DFT results

GaSb (space group Pa-3) / PBE+D3(BJ) / volume: 27 Å³/atom
Ti2CuAl3 (space group Cm), -1.5% biaxial strain in the (010) plane / EAM (force field) / volume: 16 Å³/atom
sodium acid fluoride (space group R-3m), -1.2% axial strain in the [0001] direction / DFT-r2SCAN / volume: 11 Å³/atom; vs observed: unstrained NaHF2 (R-3m): volume 11.98 Å³/atom (diffraction)
dialuminum trisulfide (space group Cc) / DFT-PBEsol / volume: 21 Å³/atom
CdI2-type hafnium(IV) sulfide / r²SCAN+rVV10 / volume: 22 Å³/atom
Be3ZnO4 (space group I-42m), +0.5% biaxial strain in the (001) plane / DFT-PBE / volume: 8 Å³/atom
Mg2AgCd (space group Fm-3m), at a pressure of 4 GPa / WC / volume: 18 Å³/atom
Fe2CoPd5 (space group P4/mmm), under biaxial strain of +1.5% in the (100) plane / EAM (force field) / volume: 14 Å³/atom